Computed values

Ca3GeO4Cl2 in Pnma | r2SCAN meta-GGA | volume 17.2 Å³ per atom; vs measured: volume = 17.28 Å³/atom (295 K, diffraction)
InGa2CrSe6 in C2/c | r2SCAN meta-GGA | hole effective mass mh* at 7° from the (100) normal 0.35 m_0 | b-axis hole effective mass 3.1 m_0 | mh at 7° to [001] 4.1 m_0
Sc3Ru2PtGa3 in P-62m | r2SCAN meta-GGA | real part of the relative permittivity at 633 nm 2.2 | imaginary part of the dielectric function at 633 nm 14
Ta2Ni3Rh3 in Pmmm | r2SCAN meta-GGA | imaginary part of the dielectric constant due to interband transitions at 0.5 eV 26 | imaginary part of the dielectric constant due to interband transitions at 0.75 eV 24 | imaginary part of the dielectric constant due to interband transitions at 1 eV 33 | imaginary part of the dielectric constant due to interband transitions at 1.25 eV 40 | imaginary part of the dielectric constant due to interband transitions at 1.5 eV 33 | imaginary part of the dielectric constant due to interband transitions at 2 eV 40
C10H10AgN3O5 in P-1 | r2SCAN+rVV10 | hull distance 372 meV atom⁻¹ | E_coh 4.78 eV per atom | density ρ 2.12 g/cm3
IrCuZn4 in Cmcm | r2SCAN meta-GGA | width of the hyperbolic frequency range 0.00 eV | mean interband ε″ (800–2500 nm) 31
MgFeV(P2O7)2 in P1 | r2SCAN+U | average Bader volume of Mg 5.3 Å³ | average Bader volume of Fe 7.6 Å³ | average Bader volume of V 8.2 Å³ | average Bader volume of P 2.8 Å³ | average Bader volume of O 15.4 Å³
Li4MgSeO6 in C2 | r2SCAN with spin–orbit coupling | spin splitting ΔEVB 0.00 meV | SOC-induced conduction-band spin splitting 0.00 meV
Pr2Pd2O5 in P42/m | r2SCAN meta-GGA | average Pr Bader charge 2.20 e | average Pd Bader charge 0.77 e | average O Bader charge -1.19 e
Pd7Pt2 in P-31m | r2SCAN meta-GGA | electronic DOS at the Fermi energy 1.48 per eV per atom
MnCoZn in I4mm | r2SCAN meta-GGA | minimum Mn–Co interatomic distance 2.48 angstrom | minimum Co–Zn interatomic distance 2.51 angstrom
PdPt2In2 in C2/c | r2SCAN meta-GGA | imaginary part of the dielectric constant due to interband transitions at 0.5 eV 76 | imaginary part of the dielectric constant due to interband transitions at 0.75 eV 45 | imaginary part of the dielectric constant due to interband transitions at 1 eV 32 | imaginary part of the dielectric constant due to interband transitions at 1.25 eV 29 | imaginary part of the dielectric constant due to interband transitions at 1.5 eV 23 | imaginary part of the dielectric constant due to interband transitions at 2 eV 15
Sr3(SeO3)2Cl2 in C2 | r2SCAN shifted to the HSE06 gap | RI (long-wavelength limit) 1.75 | electronic contribution to the dielectric constant 3.07 | refractive index n (λ = 589 nm) 1.77 | Δn(λ → ∞) 0.108 | birefringence (λ = 589 nm) 0.115 | constringence 45
W2CrRh9 in P4/mmm | r2SCAN meta-GGA | intraband plasma frequency 4.69 eV | rms band velocity at the Fermi level 4.06 ×10⁵ m/s | product of electrical resistivity ρ and carrier mean free path λ 10.2 ×10⁻¹⁶ Ω m² | ωp,min 3.86 eV | maximum Drude plasma frequency 5.06 eV | ρλ product along the best axis 8.70 ×10⁻¹⁶ Ω m²
P2S7 in P-1 | r2SCAN+rVV10 | phosphorus 3p occupation number per atom 2.8 | sulfur 3p occupation number per atom 4.3 | DOS-weighted average of E − E_VBM over occupied S 3p states -2.80 eV
Ca2Ni4SnAs3 in P-4m2 | r2SCAN meta-GGA | λ_dip (reflectance) 460 nm | dip reflectance 29 %
Y2Cu2O5 in C2/m | r2SCAN meta-GGA | me* along b 1.7 m_0 | electron effective mass along a direction 10° from the reciprocal axis c* 13 m_0 | electron effective mass at 10° from the a axis 34 m_0
Ba3As2S8 in R-3m | r2SCAN+rVV10 | in-plane (ab) hole effective mass 0.69 m_0 | hole effective mass along the c axis 7.2 m_0
Ca4Au5Si2 in P2/m | r2SCAN meta-GGA | width of the hyperbolic frequency range 0.21 eV | mean interband ε″ (800–2500 nm) 33
fluoroperovskite CsCaF3 | r2SCAN meta-GGA | VB1–VB2 splitting 0.00 eV
Ba2Cd in I4/mmm | r2SCAN+rVV10 | real part of the relative permittivity at 633 nm -6.1 | imaginary part of the dielectric function at 633 nm 7.7
IrPd2In3 in Cmmm | r2SCAN meta-GGA | average Bader volume of Ir 20.9 Å³ | average Bader volume of Pd 18.2 Å³ | average Bader volume of In 15.4 Å³
delafossite CuRhO2 | r2SCAN meta-GGA | in-plane (ab) electron effective mass 0.62 m_0 | electron effective mass along c 0.55 m_0
BaSr2RhO6 in P21/c | r2SCAN meta-GGA | shear elastic modulus 37.4 GPa | Young's modulus 99.2 GPa | Poisson's ratio ν 0.33 | density ρ 5.47 g/cm3 | bulk modulus B 94.4 GPa | universal elastic anisotropy (AU) 0.46